At the GGA-PBEsol level, BaPdP (P6_3/mmc) shows a volume per atom of 23.5 Å³ per atom.

At the PET-OMat-S (machine-learned potential) level, AuIrSe2 (R-3m) shows a volume per atom of 23.0 Å³ per atom.

According to r²SCAN, In3PTe2 (I4/mmm) (remark: doubtful: it relaxed to a cell whose proportions differ from the given one's by over 8%) has a volume per atom of 27.8 Å³ per atom.

According to HSE06+D3(BJ), ordered HfS0.5SeTe0.5 (P3m1) (uniaxial [11-20] strain of +0.75%) has a volume per atom of 24.3 Å³ per atom.

At the LDA level, Hf2TiGeO8 (C222) shows a volume per atom of 12.2 Å³ per atom.

At the PET-OMAD-S (machine-learned potential) level, Ga4N3As (Pmm2) shows a volume per atom of 13.6 Å³ per atom.

According to PET-OMat-S (machine-learned potential), YCu4Ag (F-43m) has a volume per atom of 15.2 Å³ per atom.

At the r²SCAN level, Hg6SeSTe4 (C2) shows a volume per atom of 31.1 Å³ per atom.

According to r²SCAN, LaLuS2 (R3m) has a volume per atom of 22.7 Å³ per atom.

At the GGA-PBEsol level, LuSbSe (I4/mmm) shows a volume per atom of 23.7 Å³ per atom.

According to HSE, ZrPd3 (Pm-3m) has a volume per atom of 15.9 Å³ per atom. In experiments on ZrPd3 (P63/mmc), the volume is 15.74 Å³/atom (diffraction).

According to GGA-PBEsol, B7P2As3Sb2 (R3m) has a volume per atom of 14.2 Å³ per atom.

At the mBEEF level, TaNb2Mo3 (Cmmm) shows a volume per atom of 16.3 Å³ per atom.

According to r²SCAN, ilmenite sodium metaniobate has a volume per atom of 12.8 Å³ per atom. Experimentally, NaNbO3 (R-3) has a volume of 12.83 Å³/atom (diffraction).

At the LDA level, ordered Ba0.75Sr0.25 (P-6m2) shows a volume per atom of 51.9 Å³ per atom.

At the PET-OMAD-S (machine-learned potential) level, HgPb3Se3Te (R3m) (at 8 GPa) shows a volume per atom of 23.4 Å³ per atom.

At the optB88-vdW level, Ta3Ir (Pm-3n) shows a volume per atom of 17.2 Å³ per atom.

According to r²SCAN+SOC, Sc2TiGa (P4/mmm) has a volume per atom of 19.7 Å³ per atom.

At the SG4 level, BaPd2Cu3 (P6/mmm) shows a volume per atom of 17.1 Å³ per atom.

At the LDA level, PbSi4C (Imm2) shows a volume per atom of 18.7 Å³ per atom.

At the GGA-PBEsol level, platinum(IV) selenide (Fd-3m) shows a volume per atom of 23.6 Å³ per atom. In the lab, PtSe2 (P-3m1) shows a volume of 20.18 Å³/atom (diffraction).

According to HSE06+D3(BJ), Hf2ZrTe4SSe (Cm) has a volume per atom of 26.4 Å³ per atom.

At the AM05 level, NaScSe2 (R-3m) shows a volume per atom of 22.9 Å³ per atom.

At the GGA-PBEsol level, TaNiCu4 (F-43m) shows a volume per atom of 12.2 Å³ per atom.

According to r²SCAN, CsAu2Cl2I (P2_1/m) has a volume per atom of 31.9 Å³ per atom.

According to HISS, Y2AsBi (P4/nmm) has a volume per atom of 32.1 Å³ per atom.

At the GFN1-xTB (tight binding) level, β-gallia (under an applied pressure of 10 GPa) shows a volume per atom of 10.4 Å³ per atom. Measurements on Ga2O3 (C2/m) at ambient pressure find a volume of 10.44 Å³/atom (273 K, diffraction).

At the LDA level, In4BAs2PSb2 (Cm) ((001)-plane biaxial strain: -0.8%) shows a volume per atom of 25.6 Å³ per atom.

According to AM05, kesterite AZTS has a volume per atom of 22.5 Å³ per atom.

According to r²SCAN, MgCd2Sb2 (P-3m1) has a volume per atom of 26.7 Å³ per atom.

At the HSE level, MgZrAuPd (F-43m) shows a volume per atom of 18.0 Å³ per atom.

At the LDA level, Hg3ZnSTe3 (R3m) (+1.2% biaxial strain in the (11-20) plane) shows a volume per atom of 30.1 Å³ per atom.